Calculated properties

Crystal & Space group & System & experiment & Method & Remark & Result \\
\hline
rhombohedral ordered In0.5Al0.5 & R-3m & - & - & PBE & - & lowest q = 0 optical phonon frequency ν_opt (minus sign if imaginary) 48.71 1/cm \\
cubic NbTl6AsSe8 & P-43m & - & - & GLLB-SC & - & electron effective mass m* 0.45 m_0 \\
2H-Si0.5Ge0.5 & - & - & Si0.5Ge0.5 (alloy, amorphous): optical gap 1.43 eV (film, hydrogenated a-Si,Ge:H, about 50 at.% Ge, magnetron sputtered, Tauc plot) & GW (G₀W₀@PBEsol) & - & calculated Eg 0.9 eV \\
luzonite Ga0.75Al0.25As & - & +1.2% biaxial strain in the (001) plane & Ga0.75Al0.25As (alloy, F-43m): band gap 1.81 eV (film, 300 K, direct, reflectivity) & HSE06+D3(BJ)-ATM & - & calculated Eg 1.5 eV \\
tetragonal ordered Zn2Ge0.5Si0.5O4 & I-4 & - & - & SevenNet-0 (machine-learned potential) & - & average volume per atom 12 Å³ per atom \\
MgSnCSe & R3m & -2.4% uniaxial strain along [11-20], other dimensions held & - & MACE-MPA-0 (machine-learned potential) & - & energy difference ΔE with respect to the unstrained lattice 4.291 meV per atom; uniaxial stress (tension positive) -2.761 GPa \\
BiMnS3 & C2/m & - & - & optB88-vdW & - & average volume per atom 22 Å³ per atom \\
half-Heusler CoNbSb & - & - & - & PBE & - & lowest q = 0 optical phonon frequency ν_opt (minus sign if imaginary) 186.8 1/cm \\
monoclinic Ni3CoSi4 & Pm & +3% biaxial strain in the (010) plane & - & PBEsol & - & calculated Eg 0.0 eV \\
hexagonal LiInO2 (lithium indate) & P-6m2 & - & - & LDA & - & ΔHf -1.9 eV atom⁻¹ \\
InGaAl2O6 & Cm & - & - & PBE+D3(BJ) & doubtful: it includes the strain energy of another functional's geometry & ΔHf -2.3 eV atom⁻¹ \\
NaTiSi2O6 & C2/c & - & - & PBE & - & net magnetic moment μ 0.1 μB per atom \\
CrReS6 & P4/m & on the lattice of MoReS6 & - & PBE & doubtful & D(E) averaged from about 0.2 eV below to about 0.2 eV above EF 0.493 states/eV per atom \\
orthorhombic AlIn2N3 & Immm & - & - & GW (G₀W₀@PBE) & - & calculated smallest direct gap 1.886 eV \\
tetragonal ordered BaZr0.75Hf0.25O3 & P4/mmm & - & - & PBEsol & - & electron effective mass m* 0.49 m_0 \\
trigonal ordered Ta0.5Nb0.5MoC & P3m1 & P3m1 order with 10% unlike pairs & - & LDA & - & ρ 10.58 g cm⁻³; mean NN distance 2.125 Å; lattice parameter a 3.062 Å; c 18.93 Å \\
cubic SnZrCa2O6 & Fm-3m & - & - & MACE-MPA-0 (machine-learned potential) & - & lowest q = 0 optical phonon frequency ν_opt (minus sign if imaginary) -229.6 1/cm \\
orthorhombic SnMnLiO4 & Pmc21 & spins alternating (001) planes & - & HSE03 & - & calculated Eg 2.4 eV \\
Si2C3 & R3m & - & - & vdW-DF & doubtful: it includes the strain energy of another functional's geometry & ΔHf 0.4 eV atom⁻¹ \\
cubic ordered Mg0.75Zn0.25O & Pm-3m & +1% uniaxial strain along [110], other dimensions held & - & PET-OMat-S (machine-learned potential) & - & energy difference ΔE with respect to the unstrained lattice 0.880 meV per atom; uniaxial stress (tension positive) 2.877 GPa \\
monoclinic ordered W0.6Mo0.4 & C2/m & +4.5% shear strain between [001] and [010] & - & PBEsol & - & D(E) averaged from about 0.2 eV below to about 0.2 eV above EF 0.519 states/eV per atom; energy difference ΔE with respect to the unstrained lattice 13.14 meV per atom; τ_shear 6.075 GPa \\
cubic NbP (niobium monophosphide) & Fm-3m & - & - & MACE-MPA-0 (machine-learned potential) & - & G_VRH 77.17 GPa; E_VRH 195.1 GPa; elastic modulus C11 374.0 GPa; elastic modulus C12 19.58 GPa; elastic modulus C44 40.81 GPa \\
monoclinic MgTiO3 (magnesium titanium trioxide) & C2/c & - & - & optB88-vdW & doubtful & orientationally averaged effective hole mass (harmonic average) 3.382 m_0 \\
monoclinic MoNbTiSi6 & P2 & - & - & PET-MAD-S 1.6 (machine-learned potential) & - & average volume per atom 14 Å³ per atom \\
AgGaO2 & P3m1 & - & - & LDA & - & lattice parameter a 3.090 Å; c 6.114 Å; ρ 6.885 g cm⁻³; mean NN distance 1.913 Å \\
In2SeS & - & sheet, -1.2% biaxial strain in its plane & - & PBEsol & - & lowest q = 0 optical phonon frequency ν_opt (minus sign if imaginary) 39.50 1/cm \\
wurtzite MgSe & P63mc & - & a = 4.145, c = 6.723 Å (hexagonal); MgSe (phase not stated): density 4.268 g/cm³ & PBEsol & - & lattice parameter a 4.219 Å; c 6.783 Å; ρ 3.280 g cm⁻³; mean NN distance 2.569 Å; minimum first-shell coordination distance d_min of Mg 2.569 Å; first-shell Mg bond distance (max.) 2.576 Å \\
rock-salt columbium carbide & - & - & volume 11.16 Å³/atom (diffraction) & SevenNet-l3i5 (machine-learned potential) & - & average volume per atom 11 Å³ per atom \\
cubic YHF & F-43m & at 4 GPa & - & PBE & - & lattice parameter a 5.335 Å; ρ 4.764 g cm⁻³; mean NN distance 2.310 Å; minimum first-shell coordination distance d_min of F 2.310 Å; first-shell F bond distance (max.) 2.310 Å; relative volume variation -4.012 % \\
trigonal Zn2CdSSe2 & P3m1 & - & - & r²SCAN & - & average volume per atom 24 Å³ per atom \\
MnGeO3 & R3c & -3.6% biaxial strain in the (0001) plane, other dimensions held & - & PBE & - & mean NN distance 1.900 Å; minimum first-shell coordination distance d_min of O 1.869 Å; first-shell O bond distance (max.) 2.281 Å \\
monoclinic Tl2N2O3S3 & Pm & - & - & PBEsol & - & mean radius of the first coordination shell around the thallium site 3.360 Å \\